{"formula": "orthorhombic HfTiNb6", "sg": "Cmmm, #65", "xc": "r2SCAN", "size of the Ti NMR quadrupolar coupling CQ [MHz]": 6.37, "highest zero-field quadrupole resonance frequency of the Ti nuclei [MHz]": 1.35}
{"formula": "monoclinic fluorophenol (C6H5OF)", "sg": "P21, #4", "xc": "HSE06", "calculated Eg (direct) [eV]": 4.98, "calculated Eg^SOC [eV]": 4.93}
{"formula": "orthorhombic bismuth selenochloride (BiSeCl)", "sg": "Pnma, #62", "xc": "r²SCAN+rVV10", "effective mass of electrons [mₑ]": 0.52}
{"formula": "orthorhombic PuCl2F2", "sg": "Cmmm, #65", "xc": "r²SCAN+rVV10", "magnetic moment per atom [μ_B/atom]": 0.80}
{"formula": "C16H18O4", "sg": "P21/c", "xc": "r²SCAN+rVV10", "conduction-band density-of-states effective mass [mₑ]": 2.6, "NC (300 K) [cm^-3]": 1.1e+20, "splitting between the lowest and second-lowest conduction bands [eV]": 0.05, "hole effective mass mp* [mₑ]": 3.3, "m*_DOS,h [mₑ]": 6.0, "hole effective density of states (Nv) at 300 K [cm^-3]": 3.7e+20}
{"formula": "rhombohedral Nb3MoSeS7", "sg": "R3m, #160", "xc": "r²SCAN+rVV10", "g(EF) [per eV per atom]": 0.45}
{"formula": "Li2HgMnBr6", "sg": "R3", "xc": "HSE06", "calculated bandgap [eV]": 2.68}
{"formula": "monoclinic LaGaSe2", "sg": "Cm, #8", "xc": "r²SCAN+rVV10", "effective mass of electrons [mₑ]": 0.59}
{"formula": "tetragonal SrCuAuSi2", "sg": "I-4m2, #119", "xc": "r2SCAN", "elastic constant C11 [GPa]": 167, "elastic constant C12 [GPa]": 38.2, "elastic constant C13 [GPa]": 68.9, "elastic constant C33 [GPa]": 173, "elastic constant C44 [GPa]": 62.7, "elastic constant C66 [GPa]": 38.5}
{"formula": "RbCuC2", "sg": "P4/mmm", "xc": "r2SCAN", "V/N [A^3/atom]": 24.9, "measured": "volume = 24.47 Å³/atom (diffraction)"}
{"formula": "Ba3Pt4Zn2In2", "sg": "P-3m1", "xc": "r2SCAN", "unscreened free-electron (Drude) plasma energy [eV]": 3.50, "minimum unscreened plasma energy over polarizations [eV]": 2.53, "first (lowest) plasmon energy [eV]": 6.57, "−ε′/ε″ (633 nm)": 0.27, "solar absorptivity of the opaque material [%]": 44, "fraction of daylight transmitted by a 10-nm-thick film [%]": 32}
{"formula": "cryolite-type sodium hexafluoroferrate(III)", "xc": "r²SCAN+U", "per-atom electron population of the occupied Fe(3d) states": 5.5, "Fe 3d-band center vs. VBM (occupied states) [eV]": -4.92, "per-atom electron population of the occupied F(2p) states": 5.7, "F 2p-band center vs. VBM (occupied states) [eV]": -1.94}
{"formula": "hexagonal YNiAs", "sg": "P63/mmc, #194", "xc": "r2SCAN", "Ni–As nearest-neighbor distance [Å]": 2.33, "Y–Ni nearest-neighbor distance [Å]": 2.96, "Y–As nearest-neighbor distance [Å]": 2.99}
{"formula": "Sr4P2Se", "sg": "Fd-3m", "xc": "r²SCAN+rVV10", "shear modulus G [GPa]": 8.8, "modulus of elasticity in tension [GPa]": 24.3, "transverse contraction ratio": 0.38, "density [g/cm^3]": 3.17, "B [GPa]": 34.8, "universal anisotropy index A^U": 1.6}
{"formula": "trigonal ZrSeS", "sg": "P3m1, #156", "xc": "r²SCAN+rVV10", "average Bader volume of Zr [Å^3]": 12.8, "average Bader volume of Se [Å^3]": 31.3, "average Bader volume of S [Å^3]": 28.6}
{"formula": "triclinic Tl2HgReCl8", "sg": "P-1, #2", "xc": "r²SCAN+rVV10", "effective mass of electrons [mₑ]": 16.00}
{"formula": "triclinic La5Y11O24", "sg": "P1, #1", "xc": "r2SCAN", "elastic constant C44 [GPa]": 58.2, "elastic constant C55 [GPa]": 52.8, "elastic constant C66 [GPa]": 53.5, "elastic constant C14 [GPa]": -0.2, "elastic constant C15 [GPa]": -0.9, "elastic constant C16 [GPa]": 0.5}
{"formula": "tetragonal LiAgNp2O2Te2", "sg": "P-4m2, #115", "xc": "r2SCAN", "per-atom electron population of the occupied Ag(4d) states": 9.9, "Ag 4d-band center vs. VBM (occupied states) [eV]": -5.05, "per-atom electron population of the occupied Np(6d) states": 1.5, "Np 6d-band center vs. VBM (occupied states) [eV]": -4.64, "per-atom electron population of the occupied Np(5f) states": 4.2, "Np 5f-band center vs. VBM (occupied states) [eV]": -0.47}
{"formula": "tetragonal TmCu2Si2", "sg": "I4/mmm, #139", "xc": "r2SCAN", "elastic constant C11 [GPa]": 226, "elastic constant C12 [GPa]": 63.8, "elastic constant C13 [GPa]": 89.3, "elastic constant C33 [GPa]": 229, "elastic constant C44 [GPa]": 96.0, "elastic constant C66 [GPa]": 68.0}
{"formula": "hexagonal CePuH2Cl4", "sg": "P-6m2, #187", "xc": "r²SCAN+rVV10", "magnetic moment per atom [μ_B/atom]": 0.00}
{"formula": "Ti4MnCo", "sg": "P4/mmm", "xc": "r2SCAN", "elastic constant C11 [GPa]": 219, "elastic constant C12 [GPa]": 50.4, "elastic constant C13 [GPa]": 83.8, "elastic constant C33 [GPa]": 134, "elastic constant C44 [GPa]": 84.3, "elastic constant C66 [GPa]": 47.2}
{"formula": "cubic TiRhBi", "sg": "F-43m, #216", "xc": "GW (G0W0 from r²SCAN)", "calculated Eg (direct) [eV]": 1.64, "Z_VBM": 0.70, "quasiparticle residue at the bottom of the conduction band": 0.67, "calculated Eg^SOC [eV]": 0.99, "calculated SOC-corrected minimum direct gap [eV]": 1.60}
{"formula": "hexagonal Tb3FeGaS7", "sg": "P63, #173", "xc": "r2SCAN", "shear modulus G [GPa]": 34.1, "modulus of elasticity in tension [GPa]": 87.4, "transverse contraction ratio": 0.28, "density [g/cm^3]": 5.55, "B [GPa]": 67.1, "universal anisotropy index A^U": 0.03}
{"formula": "monoclinic Tl2ZnBr4", "sg": "P21/m, #11", "xc": "r²SCAN+rVV10", "Zn–Br nearest-neighbor distance [Å]": 2.38, "Tl–Br nearest-neighbor distance [Å]": 3.25}
{"formula": "CuZnGaF6", "sg": "P-31c", "xc": "r2SCAN", "abs. cross section per particle volume (small sphere in water, 400–700 nm) [μm²/μm³]": 2.7, "abs. cross section per particle volume (small sphere in water, 700–1350 nm) [μm²/μm³]": 1.8}
{"formula": "K3Mn2I2Cl5", "sg": "I4/mmm", "xc": "r²SCAN+U+rVV10", "Mn–Cl nearest-neighbor distance [Å]": 2.52, "Mn–I nearest-neighbor distance [Å]": 2.86, "K–Cl nearest-neighbor distance [Å]": 3.35}
{"formula": "monoclinic C15H21NO3", "sg": "P21, #4", "xc": "r²SCAN+rVV10", "V/N [A^3/atom]": 8.0}
{"formula": "trigonal Zr4Sb2AsP", "sg": "P-3m1, #164", "xc": "r2SCAN", "plasma energy ħω_p [eV]": 2.37, "square root of the mean-square Fermi velocity [×10⁵ m/s]": 4.06, "ρ0 × λ [×10⁻¹⁶ Ω m²]": 39.8, "smallest principal plasma frequency [eV]": 1.94, "maximum Drude plasma frequency [eV]": 2.55, "ρ × λ (best axis) [×10⁻¹⁶ Ω m²]": 34.4}
{"formula": "tetragonal CaCu9Sn4", "sg": "I4/mcm, #140", "xc": "r2SCAN", "bulk modulus K [GPa]": 105}
{"formula": "Sc2VPt9", "sg": "P4/mmm", "xc": "r2SCAN", "density of states at the Fermi energy including spin-orbit interaction [per eV per atom]": 0.65, "atomisation energy per atom including spin-orbit effects [eV/atom]": 5.81}
{"formula": "rhombohedral YAgTe2", "sg": "R-3m, #166", "xc": "r²SCAN+rVV10", "energy separation between the two highest valence bands [eV]": 0.00}
{"formula": "tetragonal Co2Rh4GaAl", "sg": "P4/mmm, #123", "xc": "r2SCAN", "average Bader volume of Co [Å^3]": 10.2, "average Bader volume of Rh [Å^3]": 17.1, "average Bader volume of Ga [Å^3]": 10.8, "average Bader volume of Al [Å^3]": 5.2}